Simulation summary

## Sr2Pd3In (space group R-3m)
PBEsol results
V/N: 21 A^3/atom

## Co3Al (space group Fm-3m)
MACE-MPA-0 (machine-learned potential) results
lowest zone-center optical phonon frequency (negative if imaginary): 151.5 1/cm

## BAl4N2As3 (space group I-4m2)
r2SCAN results
formation enthalpy: -0.6 eV per atom

## Hf2TaSe3Te3 (space group P3m1), biaxial ε∥ = -4.5%, (0001) plane
r2SCAN+D3(BJ) results
lowest zone-center optical phonon frequency (negative if imaginary): 18.41 1/cm

## HgMoO4 (space group C2/c), +0.8% uniaxial strain along [100]
WC results
V/N: 13 A^3/atom
experiment: unstrained HgMoO4 (C2/c): volume = 13.58 Å³/atom (diffraction)

## Li2AcBSe3S (space group Cm)
HSE06 results
V/N: 21 A^3/atom

## Y3Rh2Ag (space group P4/mmm), biaxial ε∥ = +1.5%, (001) plane
WC results
V/N: 21 A^3/atom

## TaAl (space group P21/m)
r2SCAN results
V/N: 17 A^3/atom

## Sc2O2Se (space group P-3m1)
rVV10 results
lowest zone-center optical phonon frequency (negative if imaginary): 139.6 1/cm

## Li2CdSiSe2Te2 (space group Fmm2)
r2SCAN results
density: 4.346 g/cc
average distance from each atom to its closest neighbor: 2.467 Å
cell length a: 8.336 Å
lattice parameter b: 8.655 Å
cell parameter along the c axis: 12.02 Å
mean bond length between the Li site and its 4 nearest neighbours: 2.632 Å

## Hf2WRu (space group P4/mmm)
r2SCAN results
V/N: 18 A^3/atom

## Na3HF2 (space group Immm)
GW (G0W0 from r2SCAN) results
calculated lowest direct band-gap energy E_dir: 9.310 eV

## ordered Cs2Te0.5Se0.5 (space group P4/mmm)
r2SCAN+rVV10 results
V/N: 53 A^3/atom

## Zr3PdAl3Si2 (space group P-62m)
PBEsol results
bulk elastic modulus: 142 GPa

## wurtzite CdS (space group P63mc), +1.5% shear strain between [0001] and [1-100]
vdW-DF-cx results
E_strained − E_unstrained: 0.212 meV/atom
stress in shear: 0.193 GPa

## hafnium ditelluride (HfTe2) (space group P63mc), biaxial ε∥ = +2%, (0001) plane
r2SCAN+rVV10 results
cell length a: 4.051 Å
cell parameter along the c axis: 13.61 Å
density: 7.449 g/cc
average distance from each atom to its closest neighbor: 2.897 Å
shortest center-to-vertex distance in the Hf coordination polyhedron: 2.896 Å
largest Hf–ligand distance in the first coordination shell: 2.901 Å

## RhCuAs (space group F-43m)
PBEsol results
Debye temperature ΘD from the average sound velocity: 237.7 K

## Rh3CuAl2 (space group P4/mmm)
PBEsol results
remark: without LO-TO splitting
ω_max(Γ): 371 1/cm

## SrPd (space group R-3m)
HSE06 results
D(E) averaged from about 0.2 eV below to about 0.2 eV above EF: 0.516 states/eV per atom

## K2HgGeSe4 (space group I-42m)
PET-OMAD-S (machine-learned potential) results
formation enthalpy: -0.7 eV per atom

## SrCu2GeS3Se (space group P1)
r2SCAN results
formation enthalpy: -0.9 eV per atom

## BeCd3Se2Te2 (space group C2)
PBEsol results
hole effective mass mh* harmonically averaged over directions: 0.211 mₑ
Hill-averaged shear modulus GH: 19.46 GPa
VRH Young's modulus: 51.78 GPa
maximum phonon frequency at Γ (simulation cell): 466.2 1/cm
ΔH_mix relative to Be2SeTe (I-42d) and Cd2SeTe (I-42d): 15.89 meV/atom
polycrystalline Poisson's ratio ν (Hill average): 0.330

## LiCa2NSe (space group P4/mmm)
PBEsol results
remark: doubtful
static relative permittivity: 22

## InGaAl2N4 (space group I-4), biaxial ε∥ = -1.5%, (001) plane
r2SCAN results
V/N: 12 A^3/atom